crystal; space group; theory; remark; B/G ratio; speed of longitudinal sound waves [km s⁻¹]; speed of sound (transverse waves) [km s⁻¹]; average acoustic velocity [km s⁻¹]; Debye temperature TD [K]; amorphous limit of the lattice thermal conductivity [W/m-K]; measured
Ti₅Pd₆Al; Immm; r2SCAN; metallic, and in good metals electrons carry most of the heat; 3.73; 5.22; 2.32; 2.62; 314; 0.89; -
Sr₂Ca₃P₄; P2₁/c; r2SCAN; -; 1.49; 5.60; 3.33; 3.69; 376; 0.80; -
Y₃NiGa₃Sn₂; P6̄2m; r2SCAN; metallic, and in good metals electrons carry most of the heat; 1.99; 4.30; 2.36; 2.63; 281; 0.65; -
BaPd₂In₅; Immm; r2SCAN; metallic, and in good metals electrons carry most of the heat; 1.98; 3.62; 1.99; 2.22; 227; 0.50; -
Ti₂VCo₃; P3̄m1; r2SCAN; metallic, and in good metals electrons carry most of the heat; 2.05; 6.41; 3.49; 3.89; 494; 1.4; -
CoPtSn₄; R3̄m; r2SCAN; metallic, and in good metals electrons carry most of the heat; 2.76; 4.05; 2.00; 2.25; 243; 0.59; -
NiMnVS₄; Imma; r2SCAN; metallic, and in good metals electrons carry most of the heat; 1.84; 5.81; 3.26; 3.63; 422; 1.0; -
IrCuZn₆; Pmm2; r2SCAN; metallic, and in good metals electrons carry most of the heat; 2.55; 4.52; 2.29; 2.57; 322; 0.90; -
Y₃Au₄Al₄; Immm; r2SCAN; metallic, and in good metals electrons carry most of the heat; 2.17; 4.44; 2.37; 2.65; 290; 0.69; -
Sr2Mn2CuAs2O2; I-4m2; r2SCAN; metallic, and in good metals electrons carry most of the heat; 1.41; 5.18; 3.13; 3.46; 401; 0.96; Sr2Mn2CuAs2O2 (alloy, I4/mmm): Debye temperature = 260 K (calorimetric, T^3 term of heat capacity)
Ni₂FeTe₃; P2₁/m; r2SCAN+rVV10; metallic, and in good metals electrons carry most of the heat; 1.98; 2.97; 1.63; 1.82; 196; 0.45; -
AlP₃N₃HBr₄Cl₆; P1̄; r2SCAN+rVV10; -; 1.81; 2.44; 1.38; 1.53; 157; 0.34; -
La2Ni4AlSi; P-3m1; r2SCAN; metallic, and in good metals electrons carry most of the heat; 3.18; 4.64; 2.18; 2.46; 279; 0.73; -
Ti3Se2S4; P3m1; r2SCAN+rVV10; -; 1.43; 4.42; 2.66; 2.94; 321; 0.73; -
Ca₃Hf₂ZrN₆; C2/m; r2SCAN; -; 1.29; 7.26; 4.48; 4.94; 624; 1.6; -
Hf₃TaC₂As₂; P3m1; r2SCAN; metallic, and in good metals electrons carry most of the heat; 1.58; 5.44; 3.19; 3.54; 424; 1.1; -
SrPdSn; Pnma; r2SCAN; metallic, and in good metals electrons carry most of the heat; 2.61; 3.70; 1.86; 2.09; 213; 0.49; -
monoclinic cupric fluoride; -; r2SCAN; -; 2.75; 5.05; 2.50; 2.81; 370; 1.1; -
MgZr₆Sn; P6̄m2; r2SCAN; metallic, and in good metals electrons carry most of the heat; 2.02; 4.96; 2.71; 3.02; 319; 0.73; -
LaZr2Pt2; I4/mmm; r2SCAN; metallic, and in good metals electrons carry most of the heat; 3.07; 4.10; 1.95; 2.20; 228; 0.54; -
Hf₂CrMn₃; R3̄m; r2SCAN; metallic, and in good metals electrons carry most of the heat; 0.95; 4.42; 2.93; 3.21; 383; 0.92; -
Y₂Pt₂Bi; P4/mbm; r2SCAN; metallic, and in good metals electrons carry most of the heat; 2.87; 3.61; 1.76; 1.98; 208; 0.49; -
Ca₂Pt₄SnGe₃; P4̄m2; r2SCAN; metallic, and in good metals electrons carry most of the heat; 5.03; 3.76; 1.49; 1.69; 187; 0.52; -
SrCaCuGe3; Fmmm; r2SCAN; metallic, and in good metals electrons carry most of the heat; 1.34; 4.94; 3.02; 3.34; 351; 0.76; -
ScTiCoRu; P4mm; r2SCAN; metallic, and in good metals electrons carry most of the heat; 1.84; 6.14; 3.45; 3.84; 464; 1.2; -
ScWFe4; F-43m; r2SCAN; metallic, and in good metals electrons carry most of the heat; 1.80; 5.54; 3.13; 3.48; 435; 1.2; -
Mn₂Zn; I4/mmm; r2SCAN; metallic, and in good metals electrons carry most of the heat; 1.65; 4.68; 2.71; 3.01; 369; 0.96; -
langasite-type Ba₃Ga₂Ge₄O₁₄; -; r2SCAN; -; 2.10; 5.74; 3.10; 3.46; 427; 1.1; -
ErFe₄Al₈; I4/mmm; r2SCAN; metallic, and in good metals electrons carry most of the heat; 1.34; 6.72; 4.11; 4.53; 554; 1.4; -
AgCr₃O₈; C2/m; r2SCAN+U; -; 1.82; 4.76; 2.68; 2.98; 375; 1.0; -
PdSe₆Br₂; P1̄; r2SCAN+rVV10; -; 2.06; 2.61; 1.42; 1.58; 157; 0.34; -
barium tellurite (BaTeO₃); P2₁/m; r2SCAN; -; 2.07; 3.78; 2.05; 2.28; 256; 0.62; -